ZrCoAs (space group F-43m, #216) was studied in GW (G₀W₀@PBE), where its calculated VBM–CBM gap equals 1.44 eV.
Within GGA-PBEsol, tetragonal PbTiO3 (space group P4mm, #99) ((001) plane strained biaxially by +0.8%) is found to have a unit-cell parameter a of 3.892 Å, a theoretical density of 7.984 g/cm^3, an avg. NN distance r_NN of 1.999 Å, a shortest Pb–neighbor distance in the first coordination shell of 2.505 Å and a longest center-to-vertex distance in the Pb coordination polyhedron of 2.794 Å. Measurements on unstrained PbTiO3 (macedonite, tetragonal, P4mm) find a density of 7.82 g/cm³ (natural mineral). Measurements on unstrained PbTiO3 (tetragonal perovskite, P4mm) find a = 3.896, c = 4.144 Å (298 K).
Within MACE-MPA-0 (machine-learned potential), Zr2VN3 (space group P-3m1, #164) is found to have an E_f of -1.45 eV/atom.
Within GGA-PBE, antifluorite Be2B is found to have a bulk modulus of 146 GPa. As measured, it has a bulk modulus of 124 GPa (298 K, adiabatic).
Within SevenNet-l3i5+D3(BJ) (machine-learned potential), HfSiC2 (space group P3m1) (+1.6% biaxial strain in the (0001) plane) is found to have an E(ε) − E(0) of 2.682 meV per atom and a direction-averaged in-plane stress σ_ip (positive for tension) of 1.802 GPa.
wurtzite ZnTe (+1.6% strain applied along the [0001] axis) was studied in GGA-PBEsol, where its E(ε) − E(0) equals 1.728 meV per atom and its longitudinal stress in uniaxial tension (+) or compression (−) equals 1.406 GPa.
cubic BaF2 (under an applied pressure of 6 GPa) was studied in GGA-PBEsol (remark: without LO-TO splitting), where its highest Γ-point phonon frequency equals 278 cm^-1. Experimentally, BaF2 (fluorite, Fm-3m) at ambient pressure has a highest zone-centre phonon of 240.9 cm⁻¹ (single crystal, 300 K, Raman spectroscopy).
zinc-blende AlP (space group F-43m) was studied in PET-OMAD-S (machine-learned potential), where its V/N equals 20.5 Å3/atom.